DFT results

Q: What does DFT (PBE) give for VMoN2 (#187) (under uniaxial strain of +1% in the [11-20] direction)?
A: The volume is 9.5 Å³/atom.

Q: What does DFT (PBE) give for ordered In0.6Ga0.2Al0.2P (#8)?
A: The hole mass (harmonic mean over directions) is 0.184 m_e.

Task: estimate the optB86b-vdW result for Pb2SbNbO6 (Pmm2).
Answer: density of states within about 0.2 eV of the Fermi level 0.212 states/eV per atom

Task: estimate the DFT (PBEsol) result for Pt5Ni3Ge2Si6 (Pm) (+2.4% uniaxial strain along [100]).
Answer: density of states within about 0.4 eV of the Fermi level 0.277 states/eV per atom

Q: What does HSE06@PBE give for rhombohedral perovskite BiAlO3 (-1% (0001) biaxial strain)?
A: The calculated band gap is 4.06 eV.

Task: estimate the GFN1-xTB (tight binding) result for zincblende AlP.
Answer: Vickers hardness (empirical estimate) 5.737 GPa, longitudinal speed of sound in a polycrystal 7.372 km/s, transverse speed of sound in a polycrystal 4.122 km/s and elastic Debye temperature 491.1 K
When it is measured, the Knoop hardness is 500 kgf/mm², or 4.9 GPa (zincblende, 300 K) and the Debye temperature is 687 K (300 K).

Q: What does WC give for rhombohedral BaTiO3 (+1.6% (10-10) biaxial strain)?
A: The mean electron effective mass is 0.79 m_e.
Experimentally, unstrained BaTiO3 (phase not stated) has an electron mass of 10 m_e (smallest effective mass, slightly oxygen-deficient).

Q: What does GLLB-SC give for Cd2SeSO8 (Amm2)?
A: The mean electron effective mass is 0.48 m_e.

Task: estimate the MACE-MPA-0 (machine-learned potential) result for CdZrNi2In (#65) (under uniaxial strain of -0.5% in the [001] direction) (remark: doubtful: it relaxed to a cell whose proportions differ from the given one's by over 8%).
Answer: volume 17.5 Å³/atom

Q: What does DFT (PBE) give for CdZn3O4 (Pm)?
A: The formation energy is -1.31 eV/atom.

Task: estimate the MACE-MPA-0 (machine-learned potential) result for Li2SbOF5 (#144) (+1.6% (0001) biaxial strain).
Answer: energy relative to the unstrained cell 1.390 meV/atom and mean in-plane stress, positive in tension 1.122 GPa

Task: estimate the DFT (PBEsol) result for Fe3CoNi2 (#47).
Answer: net magnetic moment 1.77 μB/atom

Task: estimate the PET-OMat-S (machine-learned potential) result for Hf2TiVN4 (P4mm) (-3.6% uniaxial strain along [100]).
Answer: volume 10.5 Å³/atom

Task: estimate the PBE+U result for CdMnC2O6 (#148).
Answer: calculated gap between filled and empty bands at the mesh's k-points, which can be wider than the band gap (0 if under 0.1 eV) 2.88 eV

Q: What does DFT (PBEsol) give for CuGa5Se8 (#111) (under uniaxial strain of -1.2% in the [110] direction)?
A: The mean transverse strain is 0.272 %.

Task: estimate the HSE06@PBE result for K3MoCl6 (#225).
Answer: calculated band gap 3.30 eV

Task: estimate the r²SCAN+D4 result for BiTe (P-3m1).
Answer: volume 35.1 Å³/atom
As measured, BiTe (P-3m1) has a volume of 33.89 Å³/atom (diffraction).

Q: What does GFN1-xTB (tight binding) give for ordered Si0.5Ge0.5 (#156) (1 GPa) (remark: without LO-TO splitting)?
A: The highest zone-center phonon frequency is 440 cm-1.
Experiment gives Si0.5Ge0.5 (diamond-type random alloy, Fd-3m) a highest zone-centre phonon of 490 cm⁻¹ (film, 300 K, Raman scattering).

Q: What does DFT (PBE) give for wurtzite InAs (-1.5% (0001) biaxial strain)?
A: The lattice constant a is 4.303 Å, the lattice constant c is 7.232 Å, the density is 5.433 g/cm³, the mean distance to the nearest neighbour is 2.655 Å, the shortest distance from In to its first shell of neighbours is 2.655 Å and the longest distance from In to its first shell of neighbours is 2.681 Å.
When unstrained InAs (cubic, F-43m) is measured, the density is 5.667 g/cm³ (300 K). When unstrained InAs (wurtzite, P63mc) is measured, a = 4.274 Å.

Task: estimate the PBE+D3(BJ) result for MgAl2S2Se2 (#166) (remark: without LO-TO splitting).
Answer: highest zone-center phonon frequency 576 cm-1

Task: estimate the rigid-ion Morse (force field) result for Mg2TiSiO6 (#148) (R-3 configuration, 100% heteroatomic pairs).
Answer: volume 9.9 Å³/atom

Task: estimate the DFT-LDA result for Sn2PtS5Se (Cm) (remark: doubtful: it includes the strain energy of another functional's geometry).
Answer: formation energy -0.51 eV/atom

Task: estimate the DFT (PBE) result for Sn3C (#156).
Answer: density 6.285 g/cm³, mean distance to the nearest neighbour 2.377 Å, lattice constant a 3.473 Å, lattice constant c 9.312 Å and mean distance from the C site to its 4 nearest neighbours 2.171 Å

Q: What does DFT-LDA give for ScIn2GaO6 (#146) (under uniaxial strain of +2% in the [1-100] direction)?
A: The calculated band gap is 2.34 eV.